Calculated properties

orthorhombic perovskite strontium zirconium trioxide (Pnma, orthorhombic), on the r2SCAN structure by evGW0 → calculated direct band gap 6.21 eV
scheelite-type hafnium germanate by PBE+D3 → ΔH<sub>f</sub> -2.62 eV atom⁻¹
plumbous fluoride (Fm-3m, cubic) by optB88-vdW → P-wave velocity 3.65 km/s, transverse speed of sound 1.71 km/s, Θ<sub>D</sub> 220 K; vs measured: longitudinal speed of sound = 3.431 km/s (fluorite, single crystal, 300 K, Hill average of single-crystal constants, ultrasonic pulse), transverse speed of sound = 1.72 km/s (fluorite, polycrystal), Debye temperature = 218.8 K (fluorite, single crystal, 298 K, from elastic constants, from Hill average velocities, resonance)
sodium octaborate (P2<sub>1</sub>/c, monoclinic) by PBE+D3 → ΔH<sub>f</sub> -2.42 eV atom⁻¹; vs measured: formation enthalpy = -5902.8 kJ/mol, or -2.6599 eV/atom (298 K)
Ba3MgTa2O9 (P-3m1) by r2SCAN+rVV10, corrected for spin-orbit coupling → calculated direct band gap 3.91 eV
CsCl-type caesium iodide by AM05 → ΔH<sub>f</sub> -1.50 eV atom⁻¹; vs measured: formation enthalpy = -342 kJ/mol (298 K)
cubic Heusler Ni<sub>2</sub>MnGa by OFR2 → Ni spin moment 0.43 Bohr magnetons, Mn spin moment 3.37 Bohr magnetons; vs measured: ordered moment = 0.24 μB (L2_1, for Ni, extrapolated to 0 K by fit, polarised neutron scattering), ordered moment = 2.27 μB (for Mn, 230 K, Mn on Mn site)
calcium wolframate (I4<sub>1</sub>/a, tetragonal) by r2SCAN+D3 → P-wave velocity 4.75 km/s, transverse speed of sound 2.51 km/s, Θ<sub>D</sub> 354 K; vs measured: longitudinal speed of sound = 4.616 km/s (tetragonal, 293 K, Hill average of single-crystal elastic constants), transverse speed of sound = 2.472 km/s (tetragonal, 293 K, Hill average of measured adiabatic single-crystal elastic constants), Debye temperature = 349.5 K (tetragonal, 293 K, from elastic constants, Hill average of single-crystal elastic constants)
orthorhombic germanium(II) sulfide by BEEF-vdW → ΔH<sub>f</sub> -0.30 eV atom⁻¹; vs measured: formation enthalpy = -69 kJ/mol (298 K)
chalcopyrite cadmium germanium diphosphide by DFT-HSE06 → ΔH<sub>f</sub> -0.16 eV atom⁻¹; vs measured: formation enthalpy = -97.2 kJ/mol
B1 ytterbium(II) telluride by AM05 (remark: without LO-TO splitting) → ω<sub>max</sub>(Γ) 123 1/cm; vs measured: zone-centre TO phonon = 98 cm⁻¹ (IR)
hexagonal terbium indate (P6<sub>3</sub>cm, hexagonal) by HSEsol (remark: 4f levels left out) → calculated direct band gap 3.83 eV
BaGd2ZnO5 (Pnma) by r2SCANh → ΔH<sub>f</sub> -3.10 eV atom⁻¹
elemental rhodium (Fm-3m, cubic) by DFT-PBE → C<sub>33</sub> 412 GPa, C<sub>44</sub> 184 GPa, C<sub>66</sub> 184 GPa; vs measured: C44 = 184 GPa (single crystal)
Ni<sub>2</sub>TiAl (Fm-3m, cubic) by r2SCAN+rVV10 → ΔH<sub>f</sub> -0.63 eV atom⁻¹
alunite (KAl<sub>3</sub>(SO<sub>4</sub>)<sub>2</sub>(OH)<sub>6</sub>) by BEEF-vdW → P-wave velocity 6.33 km/s, transverse speed of sound 3.99 km/s, Θ<sub>D</sub> 587 K
γ-tungsten oxide (W<sub>18</sub>O<sub>49</sub>) by r2SCAN+rVV10 → lattice parameter along the a axis 14.020 Å, b-axis lattice constant 3.780 Å, unit-cell parameter c 17.688 Å, crystallographic angle β 110.65 deg; vs measured: a = 18.318, b = 3.783, c = 14.028 Å (diffraction structure refinement, on the paper's own axes)
chromite (FeCr<sub>2</sub>O<sub>4</sub>) by DFT-r2SCAN → bulk modulus 195 GPa; vs measured: bulk modulus = 184.8 GPa (normal spinel, literature compression study)
PbCl2-type tin dichloride by DFT-PBEsol → ΔH<sub>f</sub> -1.05 eV atom⁻¹; vs measured: formation enthalpy = -81.1 kcal/mol (291 K)
almandine (Fe<sub>3</sub>Al<sub>2</sub>Si<sub>3</sub>O<sub>12</sub>) by revPBE → ΔH<sub>f</sub> -2.06 eV atom⁻¹; vs measured: formation enthalpy = -2.7205 eV/atom (almandine, 298 K, calorimetry)
Heusler Mn<sub>2</sub>VAl (Fm-3m, cubic) by HSEsol → Mn spin moment 3.79 Bohr magnetons, V spin moment 2.39 Bohr magnetons; vs measured: ordered moment = 1.5 μB (L21, for Mn, 298 K, neutron powder diffraction), ordered moment = 0.9 μB (for V, by neutron diffraction)
CeTe3 (Cmcm) by vdW-DF-cx → ΔH<sub>f</sub> -0.98 eV atom⁻¹
CsCl-type CsAu (Pm-3m), on the r2SCAN structure by B3LYP → calculated direct band gap 2.45 eV
Zr5Ge3 (P63/mcm) by r2SCAN+D3 → lattice parameter along the a axis 8.043 Å, unit-cell parameter c 5.584 Å; vs measured: a = 8.049, c = 5.613 Å (hexagonal Mn5Si3-type, powder, XRD Rietveld refinement)
terbium(III) nitride (Fm-3m, cubic) by revPBE → lattice parameter along the a axis 4.973 Å; vs measured: a = 4.933 Å (NaCl type)
monoclinic molybdenum(IV) oxide by DFT-r2SCAN → total magnetic moment per atom 0.00 μ_B/atom
SrCu<sub>2</sub>O<sub>2</sub> (I4<sub>1</sub>/amd, tetragonal) by rVV10 → calculated direct band gap 1.77 eV; vs measured: optical gap = 3.3 eV (tetragonal, direct, approximate)
Lu<sub>5</sub>In<sub>3</sub> (P6<sub>3</sub>/mcm, hexagonal) by rVV10 → ΔH<sub>f</sub> -0.28 eV atom⁻¹
chromium heminitride (P-31m, trigonal) by r2SCAN+D4 → ΔH<sub>f</sub> -0.48 eV atom⁻¹; vs measured: formation enthalpy = -26.3 kcal/mol (298 K)
rock-salt calcium monosulfide (Fm-3m, cubic) by DFT-PBEsol → lattice parameter along the a axis 5.628 Å; vs measured: a = 5.69 Å (powder, X-ray diffraction)
malayaite (CaSnSiO<sub>5</sub>) by DFT-PBE → ΔH<sub>f</sub> -2.48 eV atom⁻¹
BaTiSi<sub>3</sub>O<sub>9</sub> (P-6c2, hexagonal) by optB86b-vdW → calculated bandgap energy 3.24 eV